Computed values

scandium tin boride (Sc₂SnB₂) in P-6m2, spin-restricted by DFT-PBE → formation energy per atom -0.72 eV/atom
EuPtBi intermetallic in P6₃mc by DFT-r2SCAN → mass per unit volume 12.05 g/cc, decomposition energy (negative if stable) 54 meV/atom, cohesive energy Ec 4.25 eV/atom, DOS at EF 1.15 per eV per atom
vanadium oxide (VO₂) in Pmn2₁, transition: Curie by r²SCAN+U fit to orders, Monte Carlo → Curie temperature TC by total-energy mapping 114 K
Sc₅Ga₃ intermetallic in C2/m by DFT-r2SCAN → maximum local magnetic moment 0.05 μB, net magnetization 0.02 T, unsigned degree of spin polarisation at EF 13 %
sodium iron oxide (Na₄FeO₅) in I4 by r²SCAN+U → total magnetic moment per atom 0.00 μB per atom
lithium nickel platinum germanide (Li₄Ni₂Pt₃Ge) in R-3m by DFT-r2SCAN → mass per unit volume 11.11 g/cc, cohesive energy Ec 4.10 eV/atom, DOS at EF 0.24 per eV per atom
VTaYLuO₈ in I-4 by DFT-r2SCAN → total magnetic moment per atom 0.00 μB per atom
tantalum vanadium tungsten boride (TaVW₂B₆) in Amm2 by DFT-r2SCAN → theoretical Eg 0.00 eV
sodium iron oxide (Na₄FeO₄) in P-1 by DFT-PBE → total magnetic moment per atom 0.00 μB per atom
NaCrO₆S in Ama2 by r²SCAN+U → formation energy per atom -1.78 eV/atom
Ca3Gd2Nb5N10 in R-3m by DFT-r2SCAN (remark: the magnetic order is undecided) → maximum local magnetic moment 6.88 μB, net magnetization 0.00 T, unsigned degree of spin polarisation at EF 0.0 %, energy change from FM to the most stable non-FM ordering -1 meV per magnetic atom
titanium manganese silicide (Ti₂Mn₃Si) in P6₃/mmc, spin-restricted by DFT-r2SCAN → formation energy per atom -0.30 eV/atom
NiSiF₆ in R-3 by r²SCAN+U → maximum local magnetic moment 1.78 μB, net magnetization 0.27 T, energy change from FM to the most stable non-FM ordering 0.0 meV per magnetic atom
rubidium tin iodide (Rb₂SnI₆) in Fm-3m by r²SCAN+rVV10 → average volume per atom 42.3 Å³ per atom; vs experiment: volume = 43.36 Å³/atom (diffraction)
sodium nitride (NaN₃) in I4/mcm by r²SCAN+rVV10 → bulk modulus B 39 GPa; vs experiment: NaN3 (C2/m): bulk modulus = 17.56 GPa (equation of state)
cesium mercury cobalt fluoride (CsHgCoF₆) in I-4m2, transition: Néel by PBE force theorem → paramagnetic Curie temperature θp (force theorem) -261 K, spin-wave bandwidth (magnetic force theorem) 41 meV, spin-wave velocity c from force-theorem calculations 26.1 km/s
manganese iron tantalum oxide (Mn₂FeTaO₆) in R-3 by DFT-r2SCAN → mass per unit volume 6.62 g/cc, decomposition energy (negative if stable) -4 meV/atom, cohesive energy Ec 5.93 eV/atom
RbKPd intermetallic in P6₃/mmc by DFT-r2SCAN → total magnetic moment per atom 0.00 μB per atom
V₂Rh₃Ir₃ intermetallic in R-3m by DFT-r2SCAN → formation energy per atom -0.48 eV/atom
rubidium lithium bromide (RbLi₄Br₅) in C2 by DFT-r2SCAN → total magnetic moment per atom 0.00 μB per atom
MgBr₂O₆ in P2₁/c by DFT-HSE06 → theoretical Eg 6.03 eV
sodium nickel manganese oxide (Na₄Ni₂Mn₃O₁₀) in C2 by DFT-PBE → maximum local magnetic moment 2.42 μB, net magnetization 0.29 T, energy change from FM to the most stable non-FM ordering -61.3 meV per magnetic atom
promethium bismuth oxide (Pm₄Bi₂O₉) in C2/m by DFT-r2SCAN → formation energy per atom -2.89 eV/atom
CrFeI₂F₂ in Pmna by r²SCAN+U → maximum local magnetic moment 3.38 μB, net magnetization 0.00 T, energy change from FM to the most stable non-FM ordering -11 meV per magnetic atom